Sr3MoN4 (C2/c): theory against experiment

Volume: experiment: 18.70 Å³/atom (293 K, diffraction) | calculated: HSE06 hybrid DFT 18.71 Å³/atom; r2SCAN meta-GGA 18.79 Å³/atom